Computed values

- cubic Os2CsO6 (Fd-3m), +3% biaxial strain in the (001) plane, other dimensions held: r2SCAN density of states within about 0.4 eV of the Fermi energy 0.656 states/eV per atom, strain energy 25.52 meV/atom, mean in-plane stress (negative in compression) 9.038 GPa
- GeFe2O4 (Fd-3m): PBE density of states within about 0.4 eV of the Fermi energy 0.488 states/eV per atom, spin polarization ratio near the Fermi energy -98.93 %, largest on-site spin moment 3.580 Bohr magnetons; vs measured: ordered moment 3 μB (for Fe, give or take 0.1, in a non-coplanar order with six propagation vectors, by neutron diffraction, on a single crystal)
- orthorhombic NbZr4O10 (Immm): r2SCAN+D3(BJ)-ATM density of states within about 0.4 eV of the Fermi energy 0.319 states/eV per atom
- hexagonal InB2N3 (P-6m2): PBEsol+D3 density of states within about 0.4 eV of the Fermi energy 0.320 states/eV per atom
- monoclinic ReMo2TaS8 (P2/m), at 3 GPa: LDA density of states within about 0.4 eV of the Fermi energy 0.424 states/eV per atom
- tetragonal Ru2PbBaO6 (P4_2/mcm): LAK density of states within about 0.4 eV of the Fermi energy 0.293 states/eV per atom, spin polarization ratio near the Fermi energy -65.48 %, largest on-site spin moment 1.414 Bohr magnetons
- orthorhombic Ti4SiC (Imma): PBEsol density of states within about 0.4 eV of the Fermi energy 0.836 states/eV per atom
- trigonal Nb2Cr2C3Si (P3m1), +1% biaxial strain in the (0001) plane: r2SCAN density of states within about 0.4 eV of the Fermi energy 0.465 states/eV per atom, spin polarization ratio near the Fermi energy 27.29 %, largest on-site spin moment 2.175 Bohr magnetons
- monoclinic TiZrMoHfO8 (P2): PBEsol density of states within about 0.4 eV of the Fermi energy 0.321 states/eV per atom, spin polarization ratio near the Fermi energy 79.82 %, largest on-site spin moment 1.421 Bohr magnetons
- La3FeAl2O9 (P4/mmm), -1% uniaxial strain along [001]: PBEsol density of states within about 0.4 eV of the Fermi energy 0.191 states/eV per atom, spin polarization ratio near the Fermi energy -62.05 %, largest on-site spin moment 2.208 Bohr magnetons, strain energy 1.146 meV/atom, uniaxial stress σ (positive in tension) -3.062 GPa
- Ta3Ru5B2 (P4/mbm), -2.4% uniaxial strain along [110]: PBE density of states within about 0.4 eV of the Fermi energy 0.274 states/eV per atom, uniaxial stress σ (positive in tension) -10.09 GPa
- rhombohedral AlTiO3 (R3c): PBEsol density of states within about 0.4 eV of the Fermi energy 0.497 states/eV per atom, spin polarization ratio near the Fermi energy 91.69 %, largest on-site spin moment 0.876 Bohr magnetons